DFT results

CdI2-type GeI₂ in P3̄m1 by r2SCANh => heat of formation -0.31 eV per atom; vs experiment: formation enthalpy -77.83 kJ/mol, or -0.2689 eV/atom (powder, 298 K, solution calorimetry)
TiB in Pnma by r2SCAN meta-GGA => heat of formation -0.89 eV per atom; vs experiment: formation enthalpy -158.8 kJ/mol, or -0.8229 eV/atom (literature value)
D023 HfAl₃ in I4/mmm by HSEsol => heat of formation -0.46 eV per atom; vs experiment: formation enthalpy -148 kJ/mol (powder, 300 K, high-temperature direct drop calorimetry)
LaPO4 in P21/c by MACE-MPA-0 (a learned potential that was trained on PBE), at its own relaxed structure and not DFT's => heat of formation -2.98 eV per atom; vs experiment: formation enthalpy -1912.5 kJ/mol, or -3.3036 eV/atom (monoclinic, 298 K)
chalcopyrite CdGeP₂ by DFT (PBE) => heat of formation -0.12 eV per atom; vs experiment: formation enthalpy -97.2 kJ/mol
Co2MnGe in Fm-3m by BLYP => heat of formation -0.10 eV per atom; vs experiment: formation enthalpy -127 kJ/mol, or -0.328 eV per atom (give or take 0.031, at 298 K, by direct synthesis calorimetry)
PrPt₂ in Fd3̄m by HSEsol => heat of formation -1.16 eV per atom
B11 TiAu by optB88-vdW => heat of formation -0.46 eV per atom
TlHgCl₃ in Pnma by DFT (PBE) (remark: it relaxed far from the starting structure) => heat of formation -0.83 eV per atom
hauerite (MnS2) in Pa-3 by RPBE => heat of formation -0.33 eV per atom; vs experiment: formation enthalpy -223.8 kJ/mol (hauerite, 298 K)
Nb4AlC3 in P63/mmc by r2SCAN0 => heat of formation -0.75 eV per atom
ZnB₁₂O₁₄(OH)₁₀ in P2₁/c by DFT-LDA (remark: it relaxed far from the starting structure) => heat of formation -2.25 eV per atom